{"compound": "In2Ga2BAs5", "space_group": "R3m", "system": "-3% biaxial strain in the (0001) plane", "method": "PBEsol", "volume [Å³ per atom]": 22.0}
{"compound": "hexagonal Ti₃Co₂Cu₃", "space_group": "P6̄2m", "method": "MACE-MPA-0 (machine-learned potential)", "volume [Å³ per atom]": 13.6}
{"compound": "orthorhombic ytterbium dibromide", "space_group": "Pnnm", "method": "r2SCAN+D4", "volume [Å³ per atom]": 31.1, "experiment": "volume 33.46 Å³/atom (diffraction)"}
{"compound": "monoclinic titanium trisulphide", "space_group": "P2₁/m", "method": "MACE-MPA-0+D3(BJ) (machine-learned potential)", "remark": "doubtful", "volume [Å³ per atom]": 17.2, "experiment": "volume 18.12 Å³/atom (293 K, diffraction)"}
{"compound": "tetragonal B₇N₄P₃", "space_group": "I4̄m2", "method": "r²SCAN", "volume [Å³ per atom]": 8.1}
{"compound": "Sr3MnBi2O9", "space_group": "P-3m1", "method": "r²SCAN", "volume [Å³ per atom]": 14.1}
{"compound": "tetragonal LuZrBi", "space_group": "P4/nmm", "method": "HSE06", "volume [Å³ per atom]": 25.7}
{"compound": "tetragonal Li₅PSe", "space_group": "P4/mmm", "method": "PBEsol", "volume [Å³ per atom]": 14.9}
{"compound": "monoclinic Mo₄WAl", "space_group": "C2/m", "system": "-2% biaxial strain in the (001) plane", "method": "PBEsol", "volume [Å³ per atom]": 14.9}
{"compound": "orthorhombic Ta₁₁Mo", "space_group": "Cmmm", "method": "r²SCAN", "volume [Å³ per atom]": 17.9}
{"compound": "β-Y₂NCl₃", "system": "+1.2% uniaxial strain along [010]", "method": "PBEsol", "volume [Å³ per atom]": 22.3, "experiment": "unstrained Y2NCl3 (C2/m): volume 21.86 Å³/atom (diffraction)"}
{"compound": "cubic CoNi₇", "space_group": "Fm3̄m", "system": "-0.5% biaxial strain in the (001) plane", "method": "LDA", "volume [Å³ per atom]": 10.0}
{"compound": "monoclinic Bi₂Ge₂S₇", "space_group": "C2/m", "method": "r²SCAN", "volume [Å³ per atom]": 26.3}
{"compound": "tetragonal RhCo₂Ir₂Al₅", "space_group": "P4/mmm", "method": "TM", "volume [Å³ per atom]": 12.5}
{"compound": "monoclinic ZnInGeAs₃", "space_group": "Cm", "system": "+1.5% biaxial strain in the (001) plane", "method": "r²SCAN", "volume [Å³ per atom]": 24.9}
{"compound": "PtSi", "space_group": "P63/mmc", "method": "r²SCAN", "volume [Å³ per atom]": 15.8, "experiment": "PtSi (Pnma): volume 14.95 Å³/atom (diffraction)"}
{"compound": "AgCu", "space_group": "P21/m", "system": "-1.5% uniaxial strain along [001]", "method": "EAM (force field)", "volume [Å³ per atom]": 14.5}
{"compound": "tetragonal W₃Pt₂Ni", "space_group": "P4/mmm", "method": "r2SCAN+rVV10", "volume [Å³ per atom]": 14.4}
{"compound": "hexagonal IrCu₇", "space_group": "P6̄m2", "method": "PBEsol", "volume [Å³ per atom]": 13.0}
{"compound": "In5AlP4Sb2", "space_group": "Cm", "system": "-0.5% uniaxial strain along [010]", "method": "r²SCAN", "volume [Å³ per atom]": 27.7}
{"compound": "tetragonal In₃Sb₂As", "space_group": "I4̄m2", "method": "MACE-MPA-0 (machine-learned potential)", "volume [Å³ per atom]": 33.9}
{"compound": "monoclinic carbon dioxide", "space_group": "C2/c", "method": "PET-OMAD-S+D3(BJ) (machine-learned potential)", "volume [Å³ per atom]": 16.1, "experiment": "CO2 (Pa-3): volume 14.82 Å³/atom (150 K, diffraction)"}
{"compound": "cubic Nb₃WCo₈Al₄", "space_group": "Pm3̄m", "method": "PBEsol", "volume [Å³ per atom]": 12.7}
{"compound": "cubic MgTaCo₂", "space_group": "Fm3̄m", "method": "r²SCAN", "volume [Å³ per atom]": 13.5}
{"compound": "Nb9AsO25", "space_group": "P4/n", "system": "-1.5% uniaxial strain along [110]", "method": "PET-MAD-S 1.6 (machine-learned potential)", "volume [Å³ per atom]": 13.4}
{"compound": "SrTaNO2", "space_group": "Ima2", "system": "-4.5% biaxial strain in the (001) plane", "method": "SevenNet-l3i5 (machine-learned potential)", "volume [Å³ per atom]": 13.0}
{"compound": "cotunnite hafnium dioxide", "system": "-1.5% biaxial strain in the (001) plane", "method": "SevenNet-0 (machine-learned potential)", "volume [Å³ per atom]": 9.9, "experiment": "unstrained HfO2 (P21/c): volume 11.53 Å³/atom (diffraction)"}
{"compound": "4H-ZnSe", "space_group": "P63mc", "system": "started as P63mc (form 2)", "method": "PBEsol", "volume [Å³ per atom]": 22.4, "experiment": "ZnSe (F-43m): volume 22.76 Å³/atom (diffraction)"}
{"compound": "hexagonal SrTaB₄", "space_group": "P6/mmm", "method": "PBEsol", "volume [Å³ per atom]": 10.9}
{"compound": "HfZrAg8", "space_group": "C2/m", "system": "+1.2% uniaxial strain along [100]", "method": "HSE06", "volume [Å³ per atom]": 18.4}
{"compound": "Ag2HgSnSe2Te2", "space_group": "C2", "method": "PET-OMat-S (machine-learned potential)", "volume [Å³ per atom]": 31.9}
{"compound": "orthorhombic Ta₃Co₅", "space_group": "Cmmm", "method": "r²SCAN", "volume [Å³ per atom]": 12.9}